| Crystal | Symmetry | System | Functional | Computed Eg [eV] | observed |
|---|---|---|---|---|---|
| Ga2AlP3 | P3m1 | keeping the Ga2AlAs3 lattice | GW (G₀W₀@PBE) | 1.50 | - |
| hexagonal Mg2Ni | - | ε_biax = +2.4% in the (10-10) plane | r2SCAN | 0.00 | - |
| CsPbClI2 | Pmmm | - | revTPSS | 2.45 | - |
| Ca3SnI8 | P3m1 | ε_biax = -1% in the (0001) plane | HSE06@PBE | 2.74 | - |
| Pb7S6Se | C2/m | uniaxial strain ε = +2% along [001] | PBE | 0.36 | - |
| InAlS3 | R3c | - | WC | 1.58 | - |
| ZrCuInBi | P4/nmm | ε_biax = +1% in the (001) plane | PBE | 0.00 | - |
| tetragonal SrZrO3 | I4/mcm | -3% uniaxial strain along [110], other dimensions held | PBE | 3.66 | - |
| GeSb2SeTe3 | - | 2D slab | HSE06 | 0.41 | - |
| TiO2(B) | - | - | PBE | 2.75 | band gap 3.0 eV (TiO2 (B), n-type) |
| NiCu7In4 | P-3m1 | at a pressure of 8 GPa | revTPSS | 0.00 | - |
| In3GaAs4 | P3m1 | - | LDA | 0.00 | In0.75Ga0.25As (alloy, F-43m): band gap 0.57 eV (12 K, band-to-band photoluminescence peak) |
| CdSnO2 | P4mm | - | PBEsol | 0.60 | - |
| β-Si3N4 | P63/m | P63/m symmetry prior to optimization | GLLB-SC | 7.06 | Si3N4 (amorphous): band gap 5.0 eV (298 K) |
| MgZnO2 | Cm | ε_biax = -1% in the (100) plane | HSE06+D3(BJ)-ATM | 3.79 | Mg0.5Zn0.5O (alloy): band gap 4.5 eV (film) |
| MoReP2 | P-3m1 | - | PBE | 0.00 | - |